Computed values

AgSr₂Ba₂ (space group P4/mmm, tetragonal), cell parameters taken from Ba₂Sr₂Cu by r2SCAN → electron-phonon resistivity at 300 K 60.7 μΩ-cm
cubic diamond (C), +2.4% biaxial strain parallel to (110) by LDA → calculated band gap E_g 3.86 eV; vs measured: unstrained C (diamond, Fd-3m): band gap 5.45 eV (298 K)
Si₅C₂Ge₂Sn (space group R3m, rhombohedral) by r²SCAN+SOC → volume per atom 17.5 A^3/atom
Sn₂Mn (space group I4/mcm, tetragonal) by r²SCAN+SOC → total magnetic moment per atom 1.17 μ_B/atom
Mg2HgTe3 (space group Cc) by LDA (remark: doubtful: it includes the strain energy of another functional's geometry) → E_form -0.59 eV atom⁻¹
IrTi₃Nb₂ (space group R3̄m, rhombohedral) by PBEsol → E_form -0.33 eV atom⁻¹
rock-salt SrS (space group Fm3̄m, cubic) by r2SCAN → ω_max(Γ) of the simulation cell 221.4 cm⁻¹
Ni₂AlFe₃ (space group P3m1, trigonal) by HISS → volume per atom 12.9 A^3/atom
Ga₃CuP₂Se₂ (space group P4̄m2, tetragonal) by HLE17 → calculated band gap E_g 0.95 eV
RhPt₅Zr₄Y₂ (space group I4/mmm, tetragonal) by PBEsol (remark: doubtful: the cell and its end members may not have kept one structure) → energy relative to the composition-weighted average of YZr₂Rh₃ and YZr₂Pt₃ in their P4/mmm forms -8.578 meV/atom
CuAgAu₂ (space group Cmmm, orthorhombic) by PET-OMAD-S (machine-learned potential) → arithmetic mean of the Voigt and Reuss shear moduli 38.80 GPa, E_VRH 106.8 GPa, Poisson's ratio ν_H in the Hill approximation 0.376, v_L (polycrystal) 3.600 km/s, transverse wave speed c_T in a polycrystalline solid 1.605 km/s, θ_D from the mean sound velocity 215.8 K
HfGeO₄ (space group Cmmm, orthorhombic) by MS2 (remark: doubtful: it includes the strain energy of another functional's geometry) → E_form -2.53 eV atom⁻¹
WHf₂B₂ (space group P4/mbm, tetragonal), cell parameters taken from Ta₂WB₂ by BEEF-vdW → density of electronic states g(E) within roughly 0.2 eV on either side of the Fermi level 0.428 states/eV per atom
ZnTi₄C₂S (space group P6̄m2, hexagonal) by r2SCAN → calculated band gap E_g 0.00 eV
ZrZnO₃ (space group R3̄, rhombohedral) by HSE06 → calculated band gap E_g 5.67 eV
β-W, +1% [110] uniaxial strain, lateral dimensions fixed by PBEsol → density of electronic states g(E) within roughly 0.2 eV on either side of the Fermi level 0.311 states/eV per atom, E(ε) − E(0) 2.440 meV/atom, σ_uniaxial (tensile > 0) 4.859 GPa
Al₂SrO₄ (space group Pnma, orthorhombic) by r2SCAN (remark: without LO-TO splitting) → highest Γ-point phonon frequency 775 cm⁻¹
NbAl₂KO₆ (space group R3, rhombohedral) by OFR2 (remark: doubtful) → harmonic average of the effective mass of holes over crystal directions 3.607 m_e
Al₂CaO₄ (space group P2₁/m, monoclinic) by r²SCAN+D4 → calculated band gap E_g 5.70 eV
ilmenite-type IrMnO₃ by r2SCAN (remark: not the ground state) → volume per atom 10.8 A^3/atom
Ba3Mg3Sb2AsH3 (space group R3) by LAK → harmonic average of the effective mass of holes over crystal directions 0.784 m_e
Zn₂RhScLa₂ (space group I4/mmm, tetragonal) by HSE06 → volume per atom 23.0 A^3/atom
Au₂Nb (space group I4/mmm, tetragonal) by LDA → volume per atom 16.7 A^3/atom; vs measured: Au2Nb (P6/mmm): volume 16.69 Å³/atom (diffraction)
KCd2InSe4 (space group I-42m), +3% biaxial strain in the (001) plane, other dimensions held by r2SCAN → lowest zone-center optical phonon frequency (negative if imaginary) 41.92 cm⁻¹
CaMg2Te3 (space group P-3m1) by WC → calculated smallest valence-to-conduction band gap at the same k-point 1.758 eV
Pd2CuSn4 (space group R-3m), at 4 GPa by BEEF-vdW → density of electronic states g(E) within roughly 0.2 eV on either side of the Fermi level 0.385 states/eV per atom
MoHfW₂S₈ (space group P3m1, trigonal) by rev-vdW-DF2 (remark: doubtful: it includes the strain energy of another functional's geometry) → E_form -1.06 eV atom⁻¹
Sn3S2SeTe3 (space group R3) by rev-vdW-DF2 (remark: doubtful: it relaxed to a cell whose proportions differ from the given one's by over 8%) → C33 29.98 GPa, C44 5.87 GPa, Poisson's ratio ν_H in the Hill approximation 0.375
RuIr2 (space group P-3m1) by HSE06 → E_form -0.01 eV atom⁻¹
CsInS2 (space group R-3m) by LDA → θ_D from the mean sound velocity 248.7 K
CdI2-type SiS₂, +2.25% uniaxial deformation along [112̄0] by PBEsol+D3 → volume per atom 17.7 A^3/atom; vs measured: unstrained SiS2 (I-42d): volume 21.34 Å³/atom (diffraction)
InAgCs₂Cl₆ double perovskite (space group Fm3̄m, cubic) by MS2 → calculated smallest valence-to-conduction band gap at the same k-point 1.381 eV